Q: What does HSE06 give for BaSrWMoO8 (I-4, #82)?
A: The a is 5.539 Å, the c-axis length is 12.42 Å, the density is 5.514 g/cc and the mean nearest-neighbor separation is 1.921 Å.

Q: What does r²SCAN+D3(BJ) give for C2F6S (P21/m) (at 3 GPa)?
A: The a is 5.280 Å, the lattice parameter b is 6.801 Å, the c-axis length is 5.925 Å, the density is 2.723 g/cc, the mean nearest-neighbor separation is 1.437 Å and the minimum first-shell coordination distance d_min of F is 1.346 Å.

Task: estimate the PBEsol result for InPO4 (I4_1/amd, #141).
Answer: a 6.707 Å, c-axis length 5.906 Å, density 5.245 g/cc, mean nearest-neighbor separation 1.662 Å and shortest interatomic distance involving In 2.213 Å
Measurements on InPO4 (orthorhombic, Cmcm) find a density of 4.91 g/cm³ (calculated from lattice parameters).

Task: estimate the HSE06 result for RbKPdBr4 (Pmmm, #47) (at 1.5 GPa).
Answer: a 4.307 Å, lattice parameter b 7.266 Å, c-axis length 7.452 Å, density 3.921 g/cc, mean nearest-neighbor separation 2.710 Å and minimum first-shell coordination distance d_min of K 3.341 Å

Q: What does r²SCAN give for YPd2Al (P6_3/mmc, #194)?
A: The a is 4.349 Å, the c-axis length is 9.139 Å, the density is 7.293 g/cc, the mean nearest-neighbor separation is 2.698 Å, the minimum first-shell coordination distance d_min of Y is 2.965 Å and the longest Y bond length in the first coordination shell is 2.993 Å.
In experiments on YPd2Al (P63/mmc), a = 4.339, c = 9.105 Å (single crystal, single-crystal X-ray diffraction).

Q: What does r²SCAN give for YIrInGa4 (P4/mmm)?
A: The a is 4.409 Å, the c-axis length is 6.836 Å, the density is 8.433 g/cc and the mean nearest-neighbor separation is 2.703 Å.

Q: What does r²SCAN give for BeHgZn2S4 (R3m, #160)?
A: The a is 3.784 Å, the c-axis length is 38.05 Å, the density is 4.948 g/cc and the mean nearest-neighbor separation is 2.266 Å.

Task: estimate the r²SCAN result for SrPd2In (P6_3/mmc, #194).
Answer: a 4.619 Å, c-axis length 10.28 Å, density 7.263 g/cc, mean nearest-neighbor separation 2.815 Å, minimum first-shell coordination distance d_min of Sr 3.102 Å and longest Sr bond length in the first coordination shell 3.703 Å